At the DFT (r2SCAN) level, the (010) surface of AgAuS4 (P2/c) (ending in Ag over 2 S, from the bulk band edges) shows an ionization energy of 5.0 eV.
At the hybrid DFT (HSE06) level, the (111) surface of antifluorite K2PtCl6 (Fm-3m) (ending in KCl3 over Pt, from the bulk band edges) shows an ionization energy of 7.7 eV.
At the DFT (r2SCAN) level, a (101)-oriented surface of BaO₅Pr₂Zn (I4/mcm) (top layer half a plane of O, then Pr, from the bulk band edges) (remark: 4f levels left out) shows an ionization energy of 5.4 eV.
At the DFT (r2SCAN) level, a (010)-oriented surface of calciborite (calcium metaborate) (Pccn) (top layer O, then Ca, from the bulk band edges) shows an ionization energy of 6.8 eV.
At the hybrid DFT (HSE06) level, a (100)-oriented surface of bismuth octaborate (Bi₂B₈O₁₅) (P1̄) (top layer BiB₂O₇, then BO, from the bulk band edges) shows an ionization energy of 7.7 eV.
According to hybrid DFT (HSE06), a (101̄4)-oriented surface of AlO₆TiV₂ (R3) (top layer O, then 2 O, from the bulk band edges) has an ionization energy of 5.1 eV.
At the DFT (r2SCAN) level, a (0001)-oriented surface of AgAs₂CuSr₂ (P6̄m2) (top layer half a plane of Sr, then AgAs, from the bulk band edges) (remark: The ionisation energy lies outside the usual range, so it may be wrong) shows an ionization energy of 1.5 eV.
According to hybrid DFT (HSE06), a (112̄2)-oriented surface of CoLaO₆Se (P312) (top layer O, then 2 O, from the bulk band edges) has an ionization energy of 7.2 eV.
According to hybrid DFT (HSE06), a (111̄)-oriented surface of ordered CuGaTe₀.₅Se₁.₅ (C2) (top layer Cu, then GaSe₂, from the bulk band edges) has an ionization energy of 5.5 eV.
According to hybrid DFT (HSE06), a (010)-oriented surface of AgAlSSe (Cc) (top layer S, then Al, from the bulk band edges) has an ionization energy of 6.6 eV.
At the hybrid DFT (HSE06) level, a (110)-oriented surface of zinc-blende cadmium telluride (top layer CdTe, then CdTe, from the bulk band edges) shows an ionization energy of 5.7 eV. When the (110) surface of CdTe (F-43m) is measured, the ionisation energy is 5.8 eV ((110) face).
According to hybrid DFT (HSE06), a (101)-oriented surface of Ag₂AlBSe₄ (I4̄) (top layer Ag, then Se, from the bulk band edges) has an ionization energy of 5.8 eV.